Formula, Space group, System, Functional, Remark, Result, experiment
BaCaTi2O6, I-42m, -, r2SCAN, -, calculated band gap E_g 2.4 eV, -
SbAl5PAs5, Cm, -, r2SCAN, -, electron band mass 0.34 m_e, -
tetragonal La₃FeAl₂O₉, P4/mmm, -, PET-OMat-S (machine-learned potential), -, lowest optical phonon frequency at Γ (imaginary shown as negative) 71.54 cm-1, -
orthorhombic ordered W₀.₂₅Mo₀.₇₅Te₂, Pmm2, -, LDA, doubtful, electron band mass 0.49 m_e, -
SnSiSe4, I-4, -, GLLB-SC, doubtful, hole effective mass (harmonic mean over directions) 0.753 m_e, -
rhombohedral Sm₄ScCo₅Ge₅, R3m, -, PBE, -, average volume per atom 20 Å³/atom, -
monoclinic In₂MnFeO₆, P2₁/c, -, PBE+U, -, "calculated k-mesh bandgap (can be wider than the actual bandgap, values under 0.1 eV given as 0) 1.51 eV", -
tetragonal Pb₂CGe, P-4m2, -, optB88-vdW, -, average volume per atom 27 Å³/atom, -
cubic Ba₂TiSnO₆, Fm-3m, at 4 GPa, PET-OMat-S (machine-learned potential), without LO-TO splitting, maximum zone-center phonon frequency (no LO-TO splitting) 740 cm-1, -
hexagonal La₂HfN₂S₂, P-6m2, -, PBE, doubtful: the gap is so narrow that the bands may be inverted, electron band mass 0.19 m_e, -
rock salt caesium fluoride, Fm-3m, +3% biaxial strain in the (001) plane, GW (G₀W₀@PBE), -, calculated band gap E_g 8.1 eV, unstrained CsF (Fm-3m): band gap 9.9 eV
monoclinic ordered Sn₀.₅Si₀.₅O₂, P2₁, on the lattice of GeSiO4, PBEsol, -, calculated band gap E_g 2.5 eV, -
tetragonal Ti₂BiAlO₆, P4/mmm, at 2.5 GPa, BLYP, -, N(E) within ~0.2 eV of E_F 0.085 states/eV per atom, -
orthorhombic Pb₃ZrTi₂O₉, Pmm2, -1% biaxial strain in the (001) plane, r2SCAN, -, maximum first-shell Ti–neighbour separation r_max 2.013 Å; perpendicular strain ε_⊥ along the (001) normal 2.185 %, -
tetragonal hafnium germanate, P-4m2, at 8 GPa, PBE0@PBE, -, calculated lowest direct bandgap 3.336 eV, -
GeBi2Te4, -, sheet, LAK, -, E_vac − E_CBM 4.0 eV, -
molybdenum(IV) sulfide, -, two-dimensional structure, HSE06@PBE, -, calculated lowest direct bandgap 2.166 eV, -
trigonal Co₂Cu, P-3m1, "+2% biaxial strain in the (0001) plane, other dimensions held", PBEsol, -, N(E) within ~0.2 eV of E_F 0.742 states/eV per atom; average electron speed at the Fermi level 3.716 10⁵ m/s; near-E_F spin polarization -55.55 %; largest local magnetic moment (spin contribution) 1.614 μ_B; average of the two in-plane principal stresses (tension taken as positive) 9.226 GPa, -
orthorhombic Hg₅SSe₃Te, Imm2, -, r2SCAN+rVV10, -, calculated band gap E_g 0.0 eV, -
SrCa2F6, I4/mmm, -1% biaxial strain in the (001) plane, PBE, -, perpendicular strain ε_⊥ along the (001) normal 0.572 %, -
hexagonal VSSe, P-6m2, no spin, WC, -, calculated band gap E_g 0.0 eV, -
trigonal Pb₃S₂Se, P-3m1, -, PBEsol, -, K_0 58 GPa, -
TiSnS₄, -, "two-dimensional structure, +1.5% biaxial strain in its plane", PBE, without LO-TO splitting, maximum zone-center phonon frequency (no LO-TO splitting) 341 cm-1, -
rock-salt ScSb, Fm-3m, -2% uniaxial strain along [001], LDA, -, average volume per atom 23 Å³/atom, unstrained ScSb (Fm-3m): volume 25.05 Å³/atom (diffraction)